h-BN (space group P63/mmc), +2% uniaxial strain along [11-20], other dimensions held | non-SCC DFTB+LJ (tight binding) | computed minimum direct energy gap 3.382 eV [observed: BN (hexagonal (layered), P63/mmc): smallest direct gap 6.42 eV (film, 300 K, photocurrent excitation spectroscopy)]